DFT results

When LaSbS₂F₂ [Pmn2₁] (+1.5% biaxial strain parallel to (001)) is calculated with HSE06 hybrid DFT, the computed smallest direct gap is 2.486 eV.
We ran HISS+SOC on ordered In₀.₅Al₀.₅P [I-42d] (+1.5% biaxial strain parallel to (001)) and found that its computed smallest direct gap is 2.417 eV, its energy relative to the unstrained cell is 3.912 meV/atom and its mean in-plane stress, positive in tension is 1.827 GPa. In the lab, In0.5Al0.5P (alloy, F-43m) shows a smallest direct gap of 2.69 eV (film, 5 K).
We ran r²SCAN+D3(BJ)-ATM on the scandium gallium zinc oxide ScGaZnO₄ [R3m] and found that its computed smallest direct gap is 2.938 eV.
We ran HSE06 hybrid DFT on the indium gallium arsenide InGa₅As₆ [P31m] (+1.5% strain applied along the [11-20] axis) and found that its computed smallest direct gap is 0.889 eV, its energy relative to the unstrained cell is 1.880 meV/atom and its uniaxial stress, positive in tension is 1.684 GPa.
When rutile GeO2 [P42/mnm] (+2% uniaxial strain along [001], other dimensions held) is calculated with QSGW, the computed smallest direct gap is 4.806 eV. Measurements on unstrained GeO2 (rutile, P42/mnm) find a band gap of 4.68 eV (10 K, optical absorption).
We ran HSE06 hybrid DFT on ferroelectric LiNbO₃ (-1% biaxial strain parallel to (0001)) and found that its computed smallest direct gap is 5.120 eV. When unstrained LiNbO3 (R3c) is measured, the smallest direct gap is 3.9 eV (single crystal, 298 K, direct transition).
We ran HSE06 hybrid DFT on AlAsO₄ [P2₁] (keeping the AlPO₄ lattice) and found that its computed smallest direct gap is 6.394 eV.
We ran GGA-PBEsol on Mg3BN3 [P4/mmm] (+1.2% shear strain between [110] and [001]) and found that its computed smallest direct gap is 0.373 eV.
We ran DD-r²SCANH on the yttrium vanadium oxide YVO₄ [I4₁/amd] and found that its computed smallest direct gap is 5.573 eV. When it is measured, the band gap is 3.5 eV.
When GeSi₅ [Imm2] (-0.75% strain applied along the [010] axis) is calculated with TASK, the computed smallest direct gap is 1.548 eV.
When the barium lanthanum oxide Ba₂La₂O₅ [C2/m] (keeping the Ba₂Y₂O₅ lattice) is calculated with GGA-PBEsol, the computed smallest direct gap is 2.709 eV.
When ordered Hg₀.₅Zn₀.₅Te [I-42d] (at 1.5 GPa) is calculated with N12, the computed smallest direct gap is 0.283 eV.
We ran GGA-PBEsol on SiO2 [P21] and found that its computed smallest direct gap is 5.615 eV. In the lab, SiO2 (P42/mnm) shows an optical gap of 8.75 eV (single crystal, 290 K, optical absorption threshold).
When ordered Al₁.₅Ga₀.₅YN₃ [P-6m2] is calculated with DSH, the computed smallest direct gap is 2.907 eV.
We ran DD-RSH-CAM on Rb₂Sc₂F₄Br₃Cl [I4mm] and found that its computed smallest direct gap is 7.878 eV.
When V2S5 [P21/m] (+0.5% biaxial strain in the (001) plane) is calculated with HSE06+D3(BJ), the computed smallest direct gap is 0.537 eV, the energy relative to the unstrained cell is 0.382 meV/atom and the mean in-plane stress, positive in tension is 0.645 GPa.